Calculated properties

crystal & symmetry & case & method & remark & result & experiment \\
\hline
Li₃MoO₃Cl₃ & R3 & - & TM & - & theoretical smallest direct gap 2.919 eV & - \\
intermetallic Ti₂Ag₃Al₃ & Pmmm & - & r2SCAN & - & theoretical band gap 0.00 eV & - \\
intermetallic LaBi & P4/mmm & at 4.5 GPa & LDA & - & density of states within about 0.2 eV of the Fermi level 0.485 states/eV per atom & - \\
α-CW2 & P-3m1 & - & HSE06 & - & elastic constant C13 255.4 GPa; elastic constant C33 590.7 GPa; elastic constant C44 186.7 GPa; Poisson's ratio (Hill average) 0.277; longitudinal speed of sound in a polycrystal 5.888 km/s; transverse speed of sound in a polycrystal 3.268 km/s & CW2 (P-31m): Poisson's ratio 0.286 (polycrystal) \\
intermetallic Sc₄PdPt₂Ga & R3̄m & -1.5% uniaxial strain along [0001] & HSE06 & - & theoretical band gap 0.00 eV & - \\
RbAsBr₄ & C2 & - & SevenNet-l3i5 (machine-learned potential) & - & bulk modulus 5 GPa & - \\
Pt₃TaTeSe₇ & Pm & - & LDA & - & density of states within about 0.4 eV of the Fermi level 0.402 states/eV per atom & - \\
In2BiSe & P4/mmm & - & optB86b-vdW & - & volume 28.2 Å³ per atom & - \\
PbHgSeTe & P3m1 & - & revTPSS & - & theoretical band gap 0.20 eV & - \\
BaAu₂SiS₃Se & P1 & - & WC & doubtful: it includes the strain energy of another functional's geometry & formation energy -0.82 eV per atom & - \\
alpha-WCl₆ & - & at 1.5 GPa & rev-vdW-DF2 & doubtful & electron effective mass 0.87 electron masses & - \\
C₄H₇BrINTe₂ & Cc & +1% uniaxial strain along [001] & r2SCAN & - & volume 16.8 Å³ per atom & - \\
Ca₂IrInO₆ (calcium iridium indium oxide) & C2/m & - & PBEsol & doubtful: two programs disagree under PBEsol & spin polarisation near the Fermi level -66.91 % & - \\
intermetallic ZrNi₂In₃ & P6/mmm & - & r2SCAN & - & volume 18.4 Å³ per atom & - \\
Sc₂CI₂ & P3̄m1 & - & r²SCAN+D3(BJ) & - & formation energy -1.28 eV per atom & - \\
intermetallic Y₂Ni₂Ga₃ & C2/m & - & PBEsol & - & volume 17.1 Å³ per atom & - \\